According to PBE+D3(BJ), orthorhombic Sb2S3 in Pnma, no. 62 (+1.5% uniaxial strain along [010], other dimensions held) has a calculated E_g^dir of 1.236 eV. In experiments on unstrained Sb2S3 (Pnma), the smallest direct gap is 1.72 eV (single crystal, direct, optical absorption).
According to DFT-LDA, cubic ZnSc2O4 in Fd-3m, no. 227 has a calculated E_g^dir of 2.926 eV.
At the r2SCAN meta-GGA level, NaTaSO2 in P4/mmm shows a calculated E_g^dir of 1.731 eV.
According to GGA-PBE, monoclinic Ga2S3 in Cc, no. 9 (on the lattice of Ga2Se3) has a calculated E_g^dir of 1.454 eV. As measured, unstrained Ga2S3 (α, monoclinic, Cc) has an optical gap of 3.44 eV.
According to HSE06@PBE, monoclinic YNbO4 in P2_1, no. 4 (-0.8% biaxial strain in the (100) plane) has a calculated E_g^dir of 4.796 eV. In experiments on unstrained YNbO4 (C2/c), the band gap is 4.4 eV (transmittance).
At the GGA-PBE level, tetragonal Cu2GaAlTe4 in I-4, no. 82 (+1.2% uniaxial strain along [100]) shows a calculated E_g^dir of 0.499 eV. When Cu2GaAlTe4 (alloy, I-42d) is measured, the band gap is 1.42 eV (nanostructure).
According to HSE06@PBE, trigonal CdAs2O6 in P-31m, no. 162 (+0.75% biaxial strain in the (0001) plane) has a calculated E_g^dir of 4.084 eV.
At the GW (G0W0 from PBE) level, rhombohedral C in R-3, no. 148 shows a calculated E_g^dir of 6.019 eV. When C (diamond, Fd-3m) is measured, the smallest direct gap is 7.4 eV (300 K).